First-principles data

Crystal  Symmetry  System  observed  Method  Remark  Result
hexagonal perovskite rubidium nickel chloride  -  -  a = 6.955, c = 5.906 Å (diffraction)  DFT (PBEsol)  -  unit-cell edge length a 6.875 angstrom; unit cell dimension c 5.811 angstrom; theoretical density 3.497 g/cm^3; nearest-neighbor distance averaged over all atoms 2.581 angstrom; minimum distance from Ni to its nearest neighbors 2.366 angstrom; first-shell Ni bond distance (max.) 2.366 angstrom
hexagonal germanium dioxide  -  -  band gap 6.6 eV (hexagonal, quartz type)  HSEsol  -  calculated E_gap 5.02 eV
InNaPCl  P2/m  at 3 GPa  -  PET-MAD-S 1.6 (machine-learned potential)  -  volume 21.6 A^3/atom
Zn3CdMg2O6  Pmmm  -1.6% biaxial strain in the (001) plane  -  PET-OMat-S (machine-learned potential)  -  total energy per atom referenced to zero strain 4.958 meV per atom; half-trace of the in-plane stress tensor (compression negative) -4.685 GPa
silicon-II  -  -  Si (diamond, Fd-3m): bulk modulus 98.8 GPa  DFT (PBE)  -  compression modulus 107 GPa
Co4Gd13Mg7  R3m  -  -  PBE+U  -  net magnetic moment μ 4.10 Bohr magnetons per atom
Sc2AlGa3N6  P2/m  -  -  PET-OMat-S (machine-learned potential)  without LO-TO splitting  highest phonon wavenumber at q = 0 (without LO–TO splitting) 692 1/cm
HfSnS3  Pnma  -  -  HSEsol  -  calculated E_gap 1.42 eV
WMoTe4  -  sheet  -  DFT (PBE)  doubtful  formation enthalpy -0.18 eV per atom
VSeS  P-6m2  -  -  PBE+D3(BJ)  -  net magnetic moment μ 0.27 Bohr magnetons per atom
Pt3Mn  Pm-3m  on the lattice of MnNi3  -  LDA (VWN)  doubtful  ⟨v_F⟩ 4.117 10⁵ m/s
wurtzite magnesium selenide  -  -  -  LAK  -  volume 26.6 A^3/atom
ordered CoZr0.5Ti0.5O3  R3  -  -  SevenNet-l3i5 (machine-learned potential)  without LO-TO splitting  highest phonon wavenumber at q = 0 (without LO–TO splitting) 646 1/cm
Sn2InAg  P-6m2  -  -  DFT (r2SCAN)  -  volume 26.0 A^3/atom
Ge4SSe3  Pm  -2.25% uniaxial strain along [010]  -  rev-vdW-DF2  -  total energy per atom referenced to zero strain 1.987 meV per atom; uniaxial normal stress (compression negative) -1.256 GPa
Zr  Fm-3m  -  -  PET-OMat-S (machine-learned potential)  -  E − E_hcp 33.37 meV per atom